Computed values

BiCuSeO [P4/nmm], at 12 GPa
functional: PBEsol
remark: without LO-TO splitting
highest optical phonon frequency at Γ: 463 cm⁻¹

SrCa3Ge2O8 [Pm, No. 6], with the lattice vectors of SrCa3Sn2O8
functional: MACE-MPA-0 (machine-learned potential)
remark: without LO-TO splitting
highest optical phonon frequency at Γ: 566 cm⁻¹

Ti3PtB4 [Pmmm, No. 47]
functional: PBEsol
remark: without LO-TO splitting
highest optical phonon frequency at Γ: 886 cm⁻¹

Mg3TaN3 [Cmcm, No. 63], biaxially strained by -1% in the (100) plane
functional: PBEsol
remark: without LO-TO splitting
highest optical phonon frequency at Γ: 844 cm⁻¹

beta-As2Te3 [R-3m], -1.6% biaxial strain in the (0001) plane
functional: rVV10
remark: without LO-TO splitting
highest optical phonon frequency at Γ: 191 cm⁻¹
observed: unstrained As2Te3 (R-3m): highest zone-centre phonon = 198.3 cm⁻¹ (powder, 295 K, Raman scattering)

GeC (germanium carbide) [P-6m2, No. 187], biaxially strained by -1% in the (0001) plane
functional: r²SCAN
remark: without LO-TO splitting
highest optical phonon frequency at Γ: 910 cm⁻¹

Ta2PtPd [Cmmm, No. 65]
functional: optB88-vdW
remark: without LO-TO splitting
highest optical phonon frequency at Γ: 199 cm⁻¹

Rb2CsKAg4S4 [C2/m, No. 12], (100) in-plane biaxial strain of +2%, no out-of-plane cell relaxation
functional: HSE06
remark: without LO-TO splitting
highest optical phonon frequency at Γ: 245 cm⁻¹

HfNb2C2N [P3m1, No. 156]
functional: PBEsol
remark: without LO-TO splitting
highest optical phonon frequency at Γ: 633 cm⁻¹

Al5P2AsSb2 [R3m, No. 160]
functional: MACE-MPA-0 (machine-learned potential)
remark: without LO-TO splitting
highest optical phonon frequency at Γ: 419 cm⁻¹

Sn3Ge2Pb7 [Cm, No. 8]
functional: r²SCAN
remark: without LO-TO splitting
highest optical phonon frequency at Γ: 188 cm⁻¹

Zr5Ir [Cmmm, No. 65]
functional: PBEsol
remark: without LO-TO splitting
highest optical phonon frequency at Γ: 195 cm⁻¹

KBeAs [P-6m2], on the lattice of KBeP
functional: HSEsol
remark: without LO-TO splitting
highest optical phonon frequency at Γ: 653 cm⁻¹

stannite CuMn2InSe4, (001) in-plane biaxial strain of -2.25%, no out-of-plane cell relaxation
functional: PBEsol
remark: without LO-TO splitting
highest optical phonon frequency at Γ: 257 cm⁻¹

ZnHfN2 [I-42d, No. 122]
functional: PBEsol
remark: without LO-TO splitting
highest optical phonon frequency at Γ: 750 cm⁻¹

InGaAsBi [P3m1, No. 156], with the lattice vectors of InGaPBi
functional: PET-OMAD-S (machine-learned potential)
remark: without LO-TO splitting
highest optical phonon frequency at Γ: 243 cm⁻¹

Nb2Tl [I4/mmm, No. 139]
functional: MACE-MPA-0 (machine-learned potential)
remark: without LO-TO splitting
highest optical phonon frequency at Γ: 127 cm⁻¹

CsCl-type AuMg, biaxially strained by +2.25% in the (001) plane
functional: PBEsol
remark: without LO-TO splitting
highest optical phonon frequency at Γ: 201 cm⁻¹

TaV2S5Se [P3m1, No. 156]
functional: rVV10
remark: without LO-TO splitting
highest optical phonon frequency at Γ: 384 cm⁻¹

TaPt3 [Pm-3m, No. 221]
functional: PBEsol
remark: without LO-TO splitting
highest optical phonon frequency at Γ: 162 cm⁻¹

InTaO4 (indium tantalate) [Cmmm, No. 65]
functional: HSE06
remark: without LO-TO splitting
highest optical phonon frequency at Γ: 822 cm⁻¹
observed: InTaO4 (P2/c): highest zone-centre phonon = 829 cm⁻¹ (powder, Raman scattering)

Ce3AlN [Pm-3m]
functional: r²SCAN
remark: doubtful; without LO-TO splitting
highest optical phonon frequency at Γ: 347 cm⁻¹

Ta5As2P3 [P-6m2]
functional: PBEsol
remark: without LO-TO splitting
highest optical phonon frequency at Γ: 400 cm⁻¹

Mg2SeTe [R-3m], +1% uniaxial strain along [1-100]
functional: PBEsol
remark: without LO-TO splitting
highest optical phonon frequency at Γ: 301 cm⁻¹

BeZn3SeTeS2 [Pmm2, No. 25]
functional: PET-OMat-S (machine-learned potential)
remark: without LO-TO splitting
highest optical phonon frequency at Γ: 483 cm⁻¹

MgAl2SeS2Te [P1, No. 1]
functional: SevenNet-0 (machine-learned potential)
remark: without LO-TO splitting
highest optical phonon frequency at Γ: 381 cm⁻¹

Sn2Ge3SiN8 [R3m]
functional: PET-OMat-S (machine-learned potential)
remark: without LO-TO splitting
highest optical phonon frequency at Γ: 843 cm⁻¹

ScNi5Al4 [P4/mmm, No. 123]
functional: MACE-MPA-0 (machine-learned potential)
remark: without LO-TO splitting
highest optical phonon frequency at Γ: 340 cm⁻¹

Pt2Cu3 [R-3m, No. 166], biaxially strained by -1.2% in the (0001) plane
functional: SevenNet-l3i5 (machine-learned potential)
remark: without LO-TO splitting
highest optical phonon frequency at Γ: 252 cm⁻¹

Te2Se [P63mc, No. 186], under 1.5 GPa
functional: rVV10
remark: without LO-TO splitting
highest optical phonon frequency at Γ: 184 cm⁻¹

Ba5Te3SSe [Cm, No. 8], +3.6% shear, axes [001] and [010]
functional: PET-OMAD-S (machine-learned potential)
remark: without LO-TO splitting
highest optical phonon frequency at Γ: 174 cm⁻¹

Cd2Pt3Si [R-3m]
functional: HISS
remark: without LO-TO splitting
highest optical phonon frequency at Γ: 320 cm⁻¹